{"compound": "Cr2AgSe4", "space_group": "Fd-3m", "system": "up-up-down-down antiferromagnetic order", "method": "DFT-PBEsol", "net magnetic moment [μB/atom]": 0.0}
{"compound": "NpIr2Si2", "space_group": "P4/nmm", "system": "+2.25% strain along [001], no Poisson relaxation", "method": "vdW-DF-cx", "remark": "not the ground state", "net magnetic moment [μB/atom]": 0.7}
{"compound": "YCo2In", "space_group": "Pmma", "method": "AM05", "net magnetic moment [μB/atom]": 0.6}
{"compound": "CoNi3", "space_group": "P4/nmm", "method": "DFT-HSE06", "remark": "doubtful: the cell isn't fully relaxed", "net magnetic moment [μB/atom]": 1.1, "lab value": "CoNi3 (alloy, Fm-3m): saturation moment per atom 0.9625 μB (magnetic induction)"}
{"compound": "Cs2FeF5", "space_group": "P4/mmm", "method": "DFT-PBEsol", "net magnetic moment [μB/atom]": 0.0}
{"compound": "tetrataenite (NiFe)", "method": "DFT-HSE06", "net magnetic moment [μB/atom]": 1.8, "lab value": "Fe0.5Ni0.5 (alloy, Fm-3m): saturation moment per atom 1.69 μB (experimental value quoted from Swartzendruber et al.)"}
{"compound": "Rb2NaFeBr6", "space_group": "Immm", "system": "two-up, one-down spin sequence", "method": "DFT-PBEsol", "net magnetic moment [μB/atom]": 0.2}
{"compound": "RbFeO6I", "space_group": "P312", "system": "at 5 GPa", "method": "SCAN", "net magnetic moment [μB/atom]": 0.2}
{"compound": "FeRh2Zn", "space_group": "P4/mmm", "method": "DFT-PBEsol", "net magnetic moment [μB/atom]": 1.1}
{"compound": "Pu2O2Te", "space_group": "P-3m1", "method": "PBEsol+U+SOC", "net magnetic moment [μB/atom]": 1.9}
{"compound": "RuCo8", "space_group": "I4/mmm", "system": "using the RuIr8 cell parameters", "method": "DFT-PBEsol", "net magnetic moment [μB/atom]": 1.8}
{"compound": "OsTlBr6", "space_group": "R-3m", "system": "+0.75% strain applied along the [11-20] axis", "method": "DFT-HSE06", "net magnetic moment [μB/atom]": 0.0}